{"compound": "Fe5Pt4", "space_group": "I4/mmm", "system": "spin-polarized, FM", "method": "GGA-PBEsol", "average volume per atom [Å3/atom]": 13.2}
{"compound": "ordered Ta0.5Nb0.5W0.5Mo0.5", "space_group": "Imm2", "method": "PET-MAD-S 1.6 (machine-learned potential)", "average volume per atom [Å3/atom]": 16.9}
{"compound": "benzene chromium tricarbonyl (C9H6CrO3)", "space_group": "P21/m", "system": "at 1 GPa", "method": "LDA", "average volume per atom [Å3/atom]": 9.4, "lab value": "C9H6CrO3 (P21/m) at ambient pressure: volume 11.10 Å³/atom (100 K, diffraction)"}
{"compound": "SnSi8C", "space_group": "R3m", "system": "-0.8% [11-20] uniaxial strain", "method": "r²SCAN", "average volume per atom [Å3/atom]": 19.3}
{"compound": "carbon diselenide (CSe2)", "space_group": "Pa-3", "method": "HSE06+D3", "average volume per atom [Å3/atom]": 34.5}
{"compound": "Sr2Cu2TiSe5", "space_group": "C2/m", "method": "PET-OMat-S (machine-learned potential)", "average volume per atom [Å3/atom]": 23.2}
{"compound": "TlSr2BiO5", "space_group": "Immm", "method": "HSE06", "average volume per atom [Å3/atom]": 17.2}
{"compound": "Sc2AuAl4Ge2", "space_group": "I4/mmm", "method": "PET-OMat-S (machine-learned potential)", "average volume per atom [Å3/atom]": 18.6}
{"compound": "Ag6Si2O7", "space_group": "P2/c", "system": "-1.5% uniaxial strain along [010]", "method": "PET-MAD-S 1.6 (machine-learned potential)", "average volume per atom [Å3/atom]": 13.3, "lab value": "unstrained Ag6Si2O7 (P2/c): volume 13.57 Å³/atom (diffraction)"}
{"compound": "Ga2AlAs3", "space_group": "Cmc21", "system": "33% unlike-species pairs, Cmc21 ordering", "method": "GFN1-xTB (tight binding)", "average volume per atom [Å3/atom]": 23.2}
{"compound": "Pb2VO4", "space_group": "I4/mmm", "method": "optB88-vdW", "average volume per atom [Å3/atom]": 14.0}
{"compound": "Zn4Cu3", "space_group": "I4/mmm", "method": "HSE06", "remark": "doubtful: it relaxed to a cell whose proportions differ from the given one's by over 8%", "average volume per atom [Å3/atom]": 13.4}
{"compound": "Al6N2P3As", "space_group": "Cm", "method": "r²SCAN", "average volume per atom [Å3/atom]": 16.8}
{"compound": "HfNb2In", "space_group": "P4/mmm", "method": "LDA", "average volume per atom [Å3/atom]": 18.4}
{"compound": "Ag6CdIn", "space_group": "P4/mmm", "method": "HSE06", "average volume per atom [Å3/atom]": 18.5}
{"compound": "Mg2MoN3", "space_group": "C2/c", "method": "GGA-PBEsol", "average volume per atom [Å3/atom]": 11.7}